Computed values

Formula  Symmetry  Case  Method  Remark  Mean atomic volume [Å3/atom]  experiment
LiTi<sub>2</sub>PbO<sub>6</sub>  C2/c  -  PBEsol  -  14  -
Ag2SnS2Te  Cmc21  +1.5% uniaxial strain along [100]  AM05  -  27  -
Rb<sub>2</sub>AgBiBr<sub>6</sub>  Fm-3m  under uniaxial strain of -2% in the [111] direction  PET-OMat-S (machine-learned potential)  -  37  -
TmAgSe<sub>2</sub>  P-42<sub>1</sub>m  -  MACE-MPA-0 (machine-learned potential)  -  24  -
AgAuIn<sub>4</sub>  Amm2  -  PBEsol  -  22  -
BaBF<sub>5</sub>  Pmn2<sub>1</sub>  under biaxial strain of +1.5% in the (001) plane  PBEsol  -  14  -
Rh<sub>2</sub>SiAs  Pmc2<sub>1</sub>  -  r2SCAN  -  15  -
UVC<sub>2</sub>  Pnma  under uniaxial strain of +0.75% in the [001] direction  r2SCAN  -  12  -
K<sub>2</sub>LiGaF<sub>6</sub>  Fm-3m  at 2.5 GPa  vdW-DF3-opt2  -  12  -
Ti<sub>3</sub>FeS<sub>6</sub>  R-3  -  GFN1-xTB (tight binding)  doubtful: it relaxed to a cell whose proportions differ from the given one's by over 8%  16  -
Ag<sub>6</sub>In<sub>2</sub>BiSb  P-6m2  -  optPBE-vdW  -  24  -
CuMnO<sub>2</sub>  P-1  under uniaxial strain of +1% in the [100] direction  PET-OMat-S (machine-learned potential)  -  12  unstrained CuMnO2 (C2/m): volume = 11.38 Å³/atom (diffraction)
WCo<sub>2</sub>Pt  I4/mmm  at 5 GPa  r2SCAN  doubtful  13  -
C<sub>34</sub>H<sub>28</sub>N<sub>4</sub>  C2/m  at 1.5 GPa  r²SCAN+D3(BJ)  -  9  C34H28N4 (C2/m) at ambient pressure: volume = 10.25 Å³/atom (296 K, diffraction)
MgZn<sub>5</sub>S<sub>4</sub>Te<sub>2</sub>  R3  -  SevenNet-l3i5 (machine-learned potential)  -  24  -
YZnGa  Imm2  under uniaxial strain of -2% in the [001] direction  PBEsol  -  19  -
ScZnAlSn  Pmmm  -  LDA  -  18  -
NbC<sub>2</sub>  P6/mmm  -  HSE06  -  9  -
FeRh<sub>4</sub>Zn<sub>2</sub>Sn  P4/mmm  -  MACE-MPA-0 (machine-learned potential)  -  15  -
CS2  Pnma  -  PET-OMat-S+D3(BJ) (machine-learned potential)  -  26  -
Li<sub>10</sub>SiP<sub>2</sub>Se<sub>12</sub>  P4<sub>2</sub>mc  under uniaxial strain of +0.5% in the [100] direction  PET-OMat-S (machine-learned potential)  -  23  -
hexagonal close-packed Ta  -  -  EAM (force field)  doubtful: it relaxed to a cell whose proportions differ from the given one's by over 8%  18  Ta (P-421m): volume = 18.44 Å³/atom (295 K, diffraction)
AuHgGa<sub>2</sub>  Cmcm  -  PET-OMat-S (machine-learned potential)  -  21  -
CoIn2TiO6  R3  -  PET-OMat-S (machine-learned potential)  -  12  -